DFT results

DFT-PBEsol gives CoSbS [P21/c] a mean atomic volume of 16.5 Å³ per atom. In the lab, CoSbS (Pmn21) shows a volume of 17.15 Å³/atom (diffraction).
SevenNet-0 (machine-learned potential) gives Pt4Ni5 [I4/mmm] a mean atomic volume of 13.0 Å³ per atom.
DFT-r2SCAN gives La3Ag2Zn [P4/mmm] a mean atomic volume of 27.3 Å³ per atom.
PET-MAD-S 1.6 (machine-learned potential) gives FrK2AgAu2Bi2 [C2/m] a mean atomic volume of 34.5 Å³ per atom.
optB88-vdW gives TiRh2Sn [Immm] a mean atomic volume of 15.8 Å³ per atom.
DFT-PBEsol predicts that AuAgIn [P4/nmm] has a mean atomic volume of 18.6 Å³ per atom.
MACE-MPA-0 (machine-learned potential) predicts that Mn4PSbAs2 [Cm] has a mean atomic volume of 15.0 Å³ per atom.
DFT-r2SCAN predicts that Ag2Al2S3Te [C2] has a mean atomic volume of 23.3 Å³ per atom.
DFT-r2SCAN gives RbKCdO2 [I4mm] a mean atomic volume of 23.0 Å³ per atom.
MACE-MPA-0 (machine-learned potential) gives Gd2S3-type yttrium oxide [Pnma] a mean atomic volume of 13.2 Å³ per atom. Experimentally, Y2O3 (Ia-3) has a volume of 14.90 Å³/atom (295 K, diffraction).
HSEsol predicts that Co2CuAgAl4 [C222] has a mean atomic volume of 12.6 Å³ per atom.
MACE-MPA-0 (machine-learned potential) gives HfCoSi [I4/mmm] a mean atomic volume of 14.8 Å³ per atom.
DFT-r2SCAN gives Bi2AsS2 [C2/m] a mean atomic volume of 26.6 Å³ per atom.
DFT-r2SCAN predicts that GeSi3 [Cmme] has a mean atomic volume of 21.9 Å³ per atom.
DFT-PBEsol predicts that Cs2TaBr3ClI2 [Fmm2] has a mean atomic volume of 35.8 Å³ per atom.
MACE-MPA-0 (machine-learned potential) gives Pt2PTe3 [P-3m1] a mean atomic volume of 25.4 Å³ per atom.
DFT-r2SCAN gives V8Cr [I4/mmm] a mean atomic volume of 13.0 Å³ per atom.
DFT-r2SCAN gives Nb2Te [C2/m] a mean atomic volume of 20.9 Å³ per atom.
DFT-PBEsol predicts that Cd3HgSe4 [Amm2] has a mean atomic volume of 28.4 Å³ per atom.
DFT-HSE06 gives LiMgBN2 [I-4m2] a mean atomic volume of 12.6 Å³ per atom.
DFT-r2SCAN gives Zr2TaSiC4 [P3m1] a mean atomic volume of 14.3 Å³ per atom.
DFT-PBEsol predicts that LaPtGe2 [Cmcm] has a mean atomic volume of 20.7 Å³ per atom.
PET-OMat-S (machine-learned potential) predicts that UV2O6 [P-31m] has a mean atomic volume of 11.9 Å³ per atom.
DFT-PBEsol predicts that La2Cd3Ga2 [C2/m] has a mean atomic volume of 23.7 Å³ per atom.
DFT-HSE06 gives Ni6TiSi3Ge [Amm2] a mean atomic volume of 11.9 Å³ per atom.
DFT-HSE06 gives Ta4GaTeSe3S4 [R3m] a mean atomic volume of 22.0 Å³ per atom.
rVV10 predicts that PtV2Te6 [C2/m] has a mean atomic volume of 27.0 Å³ per atom.
PET-OMAD-S (machine-learned potential) gives Ag2Cu3 [P4/mmm] a mean atomic volume of 13.5 Å³ per atom.
DFT-PBEsol predicts that TlCl [Fm-3m] has a mean atomic volume of 31.6 Å³ per atom. In experiments on TlCl (Pm-3m), the volume is 29.68 Å³/atom (diffraction).
PET-OMAD-S+D3(BJ) (machine-learned potential) predicts that Al2SeSTe [Cc] has a mean atomic volume of 24.7 Å³ per atom.
DFT-PBEsol predicts that Ag2BiO4 [I41/a] has a mean atomic volume of 13.1 Å³ per atom.
DFT-PBEsol predicts that Pd2Ni2GeTi [P4mm] has a mean atomic volume of 13.6 Å³ per atom.